First-principles data

formula  space group  theory  result  lab value
CsEuInTe3  Cmcm  DFT-PBE  energy of formation -1.05 eV per atom  -
TlAgCd2Se4  I-42m  r2SCAN with spin-orbit coupling  Rashba coefficient of the conduction edge in r2SCAN 0.27 eV Å; share of the conduction edge's spins on one axis in r2SCAN 50 %; overall share of the conduction edge's spins on one axis in r2SCAN 50 %; valley splitting of the valence edge in r2SCAN 0.000 meV  -
Cs3PO4  P2_1/m  DFT-PBE  density 4.47 g/cm³  -
Bi2Ge2AsTe5  R-3m  r2SCAN+D4  net moment 0.00 μB per atom  -
Rb3(OH)3·2H2O  Pm  hybrid DFT (HSE06)  calculated band gap 5.54 eV  -
CsRa2Cl5  I4/mcm  r2SCAN+rVV10  energy of formation -2.76 eV per atom  -
Tb2AuGe6  Amm2  DFT (r2SCAN)  density 8.56 g/cm³; energy above competing phases 144 meV/atom; states at Fermi level 0.27 per eV per atom  -
NpPdSb  P6_3mc  DFT-PBE  net moment 0.00 μB per atom  -
Mg2Ni5CuB  I4/mmm  DFT (r2SCAN)  energy above competing phases 19 meV/atom  -
HBO  R-3c  DFT-PBE  volume 18.5 Å³ per atom  -
Cr2B3O8  I212121  r2SCAN+U  energy of formation -2.28 eV per atom  -
VNi8Ga  P4/m  r2SCAN+rVV10  volume 10.8 Å³ per atom  -
LiCuAl2Se4  I-4  hybrid DFT (HSE06)  calculated band gap 3.00 eV  -
CsAgSe  Cmcm  DFT-PBE  volume 47.7 Å³ per atom  -
matlockite-type CaClF  -  DFT (r2SCAN)  volume 17.1 Å³ per atom  volume 17.23 Å³/atom (diffraction)
Sr2SiO4  P-3m1  DFT (r2SCAN)  energy of formation -3.19 eV per atom  Sr2SiO4 (phase not stated): formation enthalpy -2304.5 kJ/mol (298 K)